Simulation summary

[HSE] AgPdSn [R-3m]: calculated band gap = 0.0 eV
[HSE] BaRhIrSn2 [I-4m2]: calculated band gap = 0.0 eV
[HSE] CaF2 [Fm-3m]: calculated band gap = 9.4 eV; vs lab value: band gap 12.0 eV (298 K)
[HSE] Ti2CO [No. 160]: calculated band gap = 0.0 eV
[HSE] FeSbAs [Pmn21]: calculated band gap = 1.1 eV
[TASK] HfBr4 [P2/c]: calculated band gap = 4.4 eV
[WC] KSc2BiO6 [No. 146], at 8 GPa: calculated band gap = 1.4 eV
[DFT-LDA] NiCo2Si2 [P3m1], on the lattice of NiCo2Ge2: calculated band gap = 0.0 eV
[HSE] MgGeP2O8 [No. 12], +2% uniaxial strain along [001]: calculated band gap = 5.5 eV
[HSE] SrCu2O2 [I41/amd], +1.6% uniaxial strain along [110], other dimensions held: calculated band gap = 3.2 eV; vs lab value: unstrained SrCu2O2 (tetragonal, I41/amd): optical gap 3.3 eV (direct, approximate)
[DFT-LDA] Sn2PbSiO8 [No. 12], on the lattice of Sn2GeSiO8: calculated band gap = 1.2 eV
[r²SCAN] Li2GeSSe2 [No. 36]: calculated band gap = 2.2 eV
[GW (G0W0@HSE06)] ordered Ba0.5Sr0.5SnS2 [No. 10]: calculated band gap = 2.0 eV
[HSE] Ag [No. 225], +0.75% biaxial strain in the (110) plane: calculated band gap = 0.0 eV; vs lab value: unstrained Ag (Fm-3m): band gap 0 eV (a metal, no gap)
[MS1] Ti7GaN2 [No. 225]: calculated band gap = 0.0 eV
[HSE12s] Ta3Ir2NiZnAl2 [No. 38]: calculated band gap = 0.0 eV
[r²SCANh] FrInTe2 [No. 194]: calculated band gap = 1.2 eV
[HSE12s] D03 Fe3Ga: calculated band gap = 0.0 eV
[HISS+SOC] CaLaNi [No. 107]: calculated band gap = 0.0 eV
[HSE] Ag2CdSnSTe3 [No. 8]: calculated band gap = 0.4 eV
[DFT-LDA] Zr2Al [P-62m]: calculated band gap = 0.0 eV; vs lab value: Zr2Al (phase not stated): band gap 0 eV (metallic, no gap)
[GGA-PBEsol] InMnGaF6 [No. 149], +3% biaxial strain in the (0001) plane (remark: doubtful: two programs disagree under PBEsol): calculated band gap = 2.3 eV
[ωB97X] ordered CsLaZn0.5Cd0.5S3 [No. 38]: calculated band gap = 8.5 eV
[HSE12s+SOC] YScCu2Ge2 [No. 156]: calculated band gap = 0.0 eV
[DD-PBE0] FrAgCu2Se2 [No. 12], -1% biaxial strain in the (010) plane: calculated band gap = 3.1 eV
[DFT-LDA] YKSe2 [No. 164]: calculated band gap = 1.7 eV
[LDA (VWN)] Pt3Te4Se2 [R3]: calculated band gap = 0.0 eV
[HSE] Ga3N2As [P3m1], +2% biaxial strain in the (10-10) plane, other dimensions held: calculated band gap = 0.0 eV
[AM05] TiNiCuAl [No. 216]: calculated band gap = 0.0 eV
[TM] Ca2VO4 [No. 139]: calculated band gap = 0.0 eV
[r²SCAN] RbSnH [No. 11]: calculated band gap = 0.7 eV
[HSE] La2Au3Ag [No. 25], on the lattice of La2Au3Cu: calculated band gap = 0.0 eV